| compound | space group | case | theory | volume per atom [Å3/atom] | expt. |
|---|---|---|---|---|---|
| orthorhombic TiBaO3 | - | -2% biaxial strain in the (100) plane | PET-OMAD-S (machine-learned potential) | 12.4 | unstrained TiBaO3 (Amm2): volume = 12.85 Å³/atom (diffraction) |
| B5Al3N8 | P3m1 | - | DFT (PBEsol) | 7.6 | - |